Computed values

Task: estimate the GGA-PBEsol result for cubic GaN.
Answer: shear modulus (VRH average) 105.4 GPa, VRH-averaged elastic modulus E 266.7 GPa, second-order elastic constant C11 270.8 GPa, second-order elastic constant C12 148.6 GPa and second-order elastic constant C44 151.8 GPa
When GaN (F-43m) is measured, the C11 is 285 GPa (4.7 K, picosecond acoustics). When GaN (F-43m) is measured, the Young's modulus is 293 GPa (film, Berkovich nanoindentation), the C12 is 149 GPa (film, 515 nm, 295 K, surface Brillouin scattering) and the C44 is 157.7 GPa (film, 515 nm, 295 K, surface Brillouin scattering). When GaN (P63mc) is measured, the shear modulus is 123 GPa (isotropic average of measured elastic constants).

Q: What does DFT-LDA give for Au2HgSn [No. 187] (under 1 GPa)?
A: The mean density of states in a window of roughly ±0.4 eV centred on EF is 0.352 states/eV per atom.

Q: What does PBE+D3(BJ) give for BiSbSe2I2 [No. 31] (ε_biax = -1.5% in the (010) plane)?
A: The distance from antimony to the furthest atom in its first coordination sphere is 2.773 Å and the out-of-plane strain ε⊥ for the (010) orientation is 1.086 %.

Q: What does GGA-PBE give for Cu2ClBr [P3m1] (-0.8% biaxial strain in the (0001) plane)?
A: The out-of-plane strain ε⊥ for the (0001) orientation is 0.763 %.

Q: What does PBE+U give for Mn3ZnFe8O16 [No. 160]?
A: The net spin moment is 0.89 Bohr magnetons per atom.

Task: estimate the GGA-PBE result for PbTiO3 [No. 221] (in the PbZrO3 lattice).
Answer: bulk modulus B0 76 GPa
When unstrained PbTiO3 (tetragonal perovskite, P4mm) is measured, the bulk modulus is 88 GPa (single crystal, Brillouin light scattering).

Q: What does GGA-PBE give for Pd6GeSi2 [No. 174]?
A: The average volume per atom is 14.8 Å^3/atom.

Task: estimate the DFT-LDA result for a two-dimensional (2D) nanosheet of HfZr3Se6S2.
Answer: electron affinity 5.50 eV